crystal; space group; experiment; theory; result
Li2Mg(CO3)2; No. 2; -; HSE06; calculated Eg^dir 7.50 eV
Li3VO4; P63mc; Li3VO4 (Pmn21): optical gap 3.87 eV (single crystal, UV-visible transmission edge); HSE06; calculated Eg^dir 5.80 eV
K2ZnO2; No. 72; density 3.45 g/cm³ (single crystal, X-ray density); HSE06; "calculated Eg^dir 3.62 eV; volumetric mass density 3.44 g/cm3; formation energy with respect to competing phases -16 meV atom⁻¹"
BaMnCr2O8; No. 12; -; r²SCAN; calculated Eg^dir 0.98 eV
Eu(SCN)2 (europium(II) thiocyanate); No. 15; -; r²SCAN; calculated Eg^dir 0.98 eV
Cs2TlAlF6; No. 225; -; HSE06; calculated Eg^dir 7.02 eV
Ac2ZnHfO6; No. 87; -; HSE06; calculated Eg^dir 5.31 eV
BaPbP2Se6; Pc; -; HSE06; calculated Eg^dir 2.79 eV